InAlP2 (P3m1), -1.5% biaxial strain in the (0001) plane by SCAN -> hole effective mass (harmonic mean over directions) 0.330 m_e, elastic strain energy 5.634 meV atom⁻¹, mean in-plane stress (negative in compression) -2.737 GPa
NbMo2 (P-3m1, No. 164) by PET-OMAD-S (machine-learned potential) (remark: without LO-TO splitting) -> highest Γ-point phonon frequency 225 1/cm
Ti (P6/mmm, No. 191) by r2SCAN meta-GGA -> average volume per atom 17.0 Å3/atom [measured: Ti (P63/mmc): volume 17.66 Å³/atom (diffraction)]
GaAl3N4 (I-42m, No. 121) by DFT (PBEsol) -> lowest Γ-point phonon frequency excluding acoustic modes (imaginary reported as negative) 256.4 1/cm, average lattice thermal conductivity at 300 K 96.51 W m-1 K-1, κ_lat ⊥ c at 300 K 98.70 W m-1 K-1, lattice thermal conductivity in the c direction at 300 K 92.14 W m-1 K-1, average lattice thermal conductivity of the isotopically pure crystal at 300 K 100.4 W m-1 K-1
TaWVRu (F-43m, No. 216) by MACE-MPA-0 (machine-learned potential) -> average volume per atom 15.4 Å3/atom
hcp Y (P63/mmc), +1.5% biaxial strain in the (0001) plane by DFT (PBE) -> resistivity–mean free path product in the basal plane 15.62 10⁻¹⁶ Ω m², (ρλ)_c 6.358 10⁻¹⁶ Ω m², elastic strain energy 3.955 meV atom⁻¹, mean in-plane stress (negative in compression) 1.323 GPa
MoTaW2 (P4mm) by DFT (PBEsol) -> average volume per atom 16.0 Å3/atom
B2NAs (P-4m2, No. 115), biaxially strained by +2% in the (001) plane by DFT-LDA -> average volume per atom 9.6 Å3/atom
alpha-BeSO4, biaxially strained by +1% in the (001) plane by DFT (PBEsol) -> calculated bandgap 6.99 eV
β-cristobalite SiO2 (I-42d, No. 122) by GW (G0W0 from PBEsol) -> calculated bandgap 9.00 eV [measured: SiO2 (quartz, P3121): band gap 9.0 eV (approximate)]
zinc-blende BeSe (F-43m, No. 216), P = 5 GPa by GFN1-xTB (tight binding) -> average volume per atom 16.2 Å3/atom
Sc3PbSe4 (Pm-3m, No. 221) by LAK (remark: doubtful: it includes the strain energy of another functional's geometry) -> energy relative to the composition-weighted average of ScSe and PbSe in their Fm-3m forms 181.9 meV atom⁻¹
TaW2 (I4/mmm) by PET-OMAD-S (machine-learned potential) -> lowest Γ-point phonon frequency excluding acoustic modes (imaginary reported as negative) 153.8 1/cm
Hf2Au (I4/mmm, No. 139) by r2SCAN meta-GGA -> density of states N(E) averaged over approximately EF ± 0.2 eV 0.309 states/eV per atom, average vF 5.612 10⁵ m/s, direction-averaged Drude plasma frequency 3.801 eV, ωp (basal plane) 4.066 eV, c-axis Drude plasma frequency 3.208 eV, (ρλ)_avg over directions 22.27 10⁻¹⁶ Ω m²
MgCdS2 (P-4m2, No. 115), biaxially strained by +1% in the (001) plane by DFT (PBEsol) (remark: without LO-TO splitting) -> highest Γ-point phonon frequency 340 1/cm
GaAl2AsN4 (I-42m, No. 121) by DFT (PBE) -> density of states N(E) averaged over approximately EF ± 0.2 eV 0.102 states/eV per atom
B2 ScRu (Pm-3m) by DFT-LDA -> average volume per atom 15.5 Å3/atom [measured: volume 16.43 Å³/atom (diffraction)]
perovskite MgCNi3, biaxially strained by -1.2% in the (001) plane by PET-OMat-S (machine-learned potential) -> elastic strain energy 3.680 meV atom⁻¹, mean in-plane stress (negative in compression) -4.586 GPa
InGaN2 (P-4m2, No. 115) by DFT (PBEsol) -> unit cell dimension a 3.339 Å, c 9.557 Å, crystal density 6.627 g cm⁻³, average nearest-neighbour interatomic distance 2.033 Å
GaAlAs2 (P3m1, No. 156), P = 2 GPa by DFT (PBEsol) (remark: without LO-TO splitting) -> highest Γ-point phonon frequency 366 1/cm
YScIn2N4 (I-4m2, No. 119) by DFT (PBEsol) -> lowest Γ-point phonon frequency excluding acoustic modes (imaginary reported as negative) 132.2 1/cm
Ti2NbVN4 (Cmmm) by DFT (PBE) -> density of states N(E) averaged over approximately EF ± 0.2 eV 0.509 states/eV per atom
YGaN2 (P3m1, No. 156) by MACE-MPA-0 (machine-learned potential) -> bulk modulus B0 96 GPa
AuGa2 (Fm-3m, No. 225) by r2SCAN meta-GGA -> electron-phonon coupling strength λ 0.569, average distance an electron travels between collisions at 300 K 11.04 nm [measured: electron–phonon coupling constant 0.442 (fluorite, single crystal, by McMillan's formula, from measured Tc, assuming mu* = 0.1)]
antifluorite K2S by DFT (PBE) -> calculated direct band gap 2.480 eV
Al3BN4 (Cm, No. 8) by DFT (PBE) -> hole effective mass (harmonic mean over directions) 0.803 m_e
rutile HfO2 (P42/mnm) by DFT (PBE) -> hole effective mass (harmonic mean over directions) 2.023 m_e
LiBeSb (P4/nmm) by DFT-LDA (remark: doubtful) -> static k value 16.9
NbN (Fm-3m, No. 225) by r2SCAN meta-GGA -> average volume per atom 10.7 Å3/atom [measured: volume 10.57 Å³/atom (diffraction)]
ZrHf2C3 (Immm, No. 71), in the ZrTa2C3 lattice by DFT (PBE) -> density of states N(E) averaged over approximately EF ± 0.2 eV 0.140 states/eV per atom
BaClI (P4/nmm, No. 129) by PET-OMAD-S (machine-learned potential) -> average volume per atom 34.3 Å3/atom
wulfenite (PbMoO4) (I4_1/a, No. 88), in the BaMoO4 lattice by HSE06@PBE -> calculated bandgap 4.40 eV